Within PBEsol, Hf2ZrTiO8 (space group P2) (-1% biaxial strain in the (001) plane) is found to have a ΔE vs. the undeformed cell of 2.405 meV per atom and an average in-plane normal stress (+ tensile, − compressive) of -2.736 GPa. WMoS2Se2 (space group P-6m2) (+3% biaxial strain in the (0001) plane) was studied in rev-vdW-DF2 (remark: doubtful: the gap is so narrow that the bands may be crossed or inverted), where its calculated lowest direct bandgap equals 0.239 eV. When WMoS2Se2 (alloy, P63/mmc) is measured, the optical gap is 1.74 eV (nanostructure, UV-Vis absorbance). Within PW91, orthorhombic Fe3Mn (space group Pmm2) is found to have a density of states N(E) averaged over approximately EF ± 0.2 eV of 1.111 states/eV per atom and an average vF of 3.079 10⁵ m/s. Within HSE06@PBE, orthorhombic tridymite (O2Si) (space group C2221) is found to have a calculated lowest direct bandgap of 7.428 eV. Measurements on O2Si (P42/mnm) find an optical gap of 8.75 eV (single crystal, 290 K, optical absorption threshold). Within PBEsol, cubic Cd4S3Se (space group Pm-3m) is found to have an E_f of -0.52 eV atom⁻¹. Within PET-OMAD-S (machine-learned potential), WC-type NbN (space group P-6m2) (remark: without LO-TO splitting) is found to have a highest phonon wavenumber at q = 0 (without LO–TO splitting) of 540 1/cm. tetragonal GeO2Sn (space group P4mm) was studied in GW (G₀W₀@PBEsol), where its calculated band gap Eg equals 1.23 eV. Within PBEsol, Mg3Zn2Se5 (space group I4/mmm) (remark: without LO-TO splitting) is found to have a highest phonon wavenumber at q = 0 (without LO–TO splitting) of 256 1/cm. Within PBE, hexagonal MoP (+2.4% biaxial strain in (0001), no Poisson relaxation) (remark: without LO-TO splitting) is found to have a highest phonon wavenumber at q = 0 (without LO–TO splitting) of 376 1/cm. As measured, unstrained MoP (P-6m2) has a highest zone-centre phonon of 409 cm⁻¹ (single crystal, Raman at room temperature). Within PBEsol, a 2D sheet of GeP is found to have an ionization potential of 5.72 eV. Within r²SCAN, monoclinic RhRu5 (space group C2/m) is found to have a density of states N(E) averaged over approximately EF ± 0.2 eV of 1.022 states/eV per atom. Within SevenNet-0 (machine-learned potential), monoclinic Nb2Se3 (space group P21/m) (-1% equibiaxial strain in (001)) is found to have a volume of 20.7 Å³/atom. In the lab, unstrained Nb2Se3 (P21/m) shows a volume of 20.02 Å³/atom (diffraction).